DFT results

Compound	Space group	Case	Method	V/N [A^3/atom]	experiment
ordered Ta0.5Nb0.5Mo3	P4/mmm	-	PET-OMat-S (machine-learned potential)	16	-
A15 IrNb3	-	-	PBEsol	17	volume = 16.89 Å³/atom (diffraction)
AuTi4C2S	P-6m2	-	MACE-MPA-0 (machine-learned potential)	13	-
RbCO3	R-3c	-2.4% biaxial strain in the (11-20) plane	r²SCAN+SOC	20	unstrained RbCO3 (P21/c): volume = 15.37 Å³/atom (diffraction)
SnPb3SeTe3	P4/mmm	-	HSE06	33	-
PdAgSrSi2	I-4m2	-	LDA	18	-
ordered In0.5Al0.5N	Pmn21	+0.8% [010] uniaxial strain	PBEsol	13	-
Sc3As2Se	Immm	-	PBEsol	20	-